Calculated properties

C11H18N2O3S2 [P-1]
functional: r²SCAN+rVV10
mean Bader charge (C): 0.43 e
mean Bader charge (H): 0.08 e
mean Bader charge (O): -1.21 e
mean Bader charge (N): -1.29 e
mean Bader charge (S): 0.07 e

cesium praseodymium samarium telluride (Cs3Pr2SmTe6) [C2/m]
functional: r²SCAN+rVV10
nearest neighbours (Sm–Te): 3.16 Å
nearest neighbours (Pr–Te): 3.21 Å
nearest neighbours (Cs–Te): 3.78 Å

silver manganese chromium sulfide (Ag2MnCr2S6) [C2/m]
functional: r²SCAN
mean electron effective mass: 2.10 electron masses

C12H26Cl2N6O12Pd [P-1]
functional: HSE06
calculated band gap: 4.0 eV

C2H2O4Pb [P212121]
functional: HSE06
calculated band gap: 5.2 eV

Ba4BiSbO8 [Cmmm]
functional: r²SCAN
field gradient Vzz (Bi): -40.3 ×10²¹ V/m²
field gradient's asymmetry (Bi): 0.00
quadrupole coupling size (Bi): 411 MHz
highest NQR line (Bi): 68.5 MHz
field gradient Vzz (Sb): -0.73 ×10²¹ V/m²
field gradient's asymmetry (Sb): 0.57

sodium aluminum oxide (Na5AlO4) [Pbca]
functional: r²SCAN
electron density of states mass: 0.42 m_e
effective density of conduction states at 300 K: 6.9e+18 per cm³
distance to the next conduction band: 0.45 eV
hole mass: 26 m_e
hole density of states mass: 25 m_e
effective density of valence states at 300 K: 3.1e+21 per cm³

lanthanum magnesium iridium arsenide (La2MgIr4As3) [P-4m2], 193Ir nuclear gamma resonance (NGR) spectrum
functional: r²SCAN
mean isomer shift against Ir metal: -0.31 mm/s

CaAu6In2 [C2/m]
functional: r²SCAN
states at the Fermi level per eV per atom of its element (Ca 3d): 0.24
states at the Fermi level per eV per atom of its element (Au 5d): 0.053
states at the Fermi level per eV per atom of its element (In 5s): 0.11
states at the Fermi level per eV per atom of its element (In 5p): 0.29

Cu2TiAl intermetallic [P6_3/mmc]
functional: r²SCAN
volume: 14 Å³ per atom
lab value: Cu2TiAl (Fm-3m): volume = 13.66 Å³/atom (diffraction)

Nb5Co4P4 [I4/m]
functional: r²SCAN
states at the Fermi level: 0.48 per eV per atom

Mg2Sn2Bi intermetallic [P2_1/m]
functional: r²SCAN+rVV10
mean Bader basin volume (Mg): 7.6 Å³
mean Bader basin volume (Sn): 37.6 Å³
mean Bader basin volume (Bi): 40.7 Å³

Au2PdSn intermetallic [F-43m]
functional: r²SCAN
states at the Fermi level per eV per atom of its element (Au 5d): 0.11
states at the Fermi level per eV per atom of its element (Pd 4d): 0.33
states at the Fermi level per eV per atom of its element (Sn 5s): 0.25
states at the Fermi level per eV per atom of its element (Sn 5p): 0.39

CaSb2 [P21/m]
functional: r²SCAN+rVV10
volume: 29 Å³ per atom

BeGa2I4 [Cm]
functional: r²SCAN+rVV10
field gradient Vzz (Be): -0.17 ×10²¹ V/m²
field gradient's asymmetry (Be): 0.74
quadrupole coupling size (Be): 0.218 MHz
highest NQR line (Be): 0.118 MHz
field gradient Vzz (Ga): 2.38 ×10²¹ V/m²
field gradient's asymmetry (Ga): 0.79

Ir2Zn3 intermetallic [C2/m]
functional: r²SCAN
permittivity at 633 nm (ε1): -1.6
permittivity at 633 nm (ε2): 24

KCu2NbSe4 [Ama2]
functional: r²SCAN+rVV10
bulk modulus: 27 GPa

HfTaN [P3m1]
functional: r²SCAN
shear modulus: 137 GPa
Young's modulus: 346 GPa
Poisson ratio: 0.26
density: 14.5 g/cm³
hydrostatic bulk modulus: 245 GPa
universal anisotropy index: 0.55

ZnCoGeO4 [P4_122]
functional: r²SCAN+U
formation energy: -1.7 eV per atom

Ca3AgIn3Sn2 intermetallic [P-62m]
functional: r²SCAN
volume: 26 Å³ per atom

CdPaCl6 [R-3]
functional: HSE06
calculated band gap: 3.0 eV

manganese indium tin sulfide (MnIn4SnS8) [R3m]
functional: r²SCAN
bulk modulus: 60 GPa

SrBiMn2O6 [Cm]
functional: r²SCAN+U
elastic constant (C46): 1.0 GPa

Fe2Pd3Pt2 [C2/m]
functional: r²SCAN
elastic constant (C44): 89.9 GPa
elastic constant (C55): 62.6 GPa
elastic constant (C66): 104 GPa
elastic constant (C15): -22.0 GPa
elastic constant (C25): 5.9 GPa
elastic constant (C35): 28.6 GPa